Ca2SrHf2O7 [I4/mmm]
functional: r²SCAN+D3(BJ)
volume per atom: 13.9 Å^3/atom

Al2BPAs2 [P3m1], at 3 GPa
functional: r2SCAN meta-GGA
volume per atom: 18.5 Å^3/atom

Sc$_5$Nb$_2$O$_{12}$ [C2/m, monoclinic]
functional: GGA-PBEsol
volume per atom: 11.4 Å^3/atom

Ga$_5$PAs$_2$Sb$_2$ [R3m, rhombohedral]
functional: r2SCAN meta-GGA
volume per atom: 24.6 Å^3/atom

BaCuGe$_3$ [I4mm, tetragonal]
functional: SevenNet-0 (machine-learned potential)
volume per atom: 21.8 Å^3/atom

1T-MnSe$_2$, +1.5% biaxial strain in the (0001) plane
functional: optB86b-vdW
volume per atom: 20.1 Å^3/atom
measured: unstrained MnSe2 (Pa-3): volume = 22.02 Å³/atom (diffraction)

Pb$_3$Hg$_2$SeTe$_4$ [R$\bar{3}$m, rhombohedral]
functional: r2SCAN meta-GGA
volume per atom: 31.1 Å^3/atom

NaLiZrF$_6$ [P312, trigonal]
functional: WC
volume per atom: 13.9 Å^3/atom